InRh3Ba2 in R-3m was studied in r²SCAN, where its volume equals 22 A^3/atom.

Within r²SCAN, Ca3GeO5 in P4/nmm is found to have a volume of 14 A^3/atom.

Ca5Sb3F in Pnma was studied in r²SCAN, where its volume equals 28 A^3/atom.

Within r²SCAN, GdCuSi in P-6m2 is found to have a volume of 19 A^3/atom.

Within r²SCAN, Rh2LaCaGe2 in P4/nmm is found to have a volume of 21 A^3/atom.

Hf2CS MAX phase in P63/mmc was studied in r²SCAN+rVV10, where its volume equals 15 A^3/atom.

Within r²SCAN+rVV10, Ag2SiSe3 in Cmc21 is found to have a volume of 24 A^3/atom.

ThCl2F2 in R-3m was studied in r²SCAN+rVV10, where its volume equals 25 A^3/atom.

Within PBE, CsLi2Pt3 in P6/mmm is found to have a volume of 19 A^3/atom.

Within PBE, Ir2Ba in Fd-3m is found to have a volume of 21 A^3/atom.

ordered Ga0.75Al0.25As in P63mc was studied in r²SCAN+rVV10, where its volume equals 23 A^3/atom.

Within r²SCAN+rVV10, Eu2PBr in R-3m is found to have a volume of 28 A^3/atom. Measurements on it find a volume of 30.39 Å³/atom (diffraction).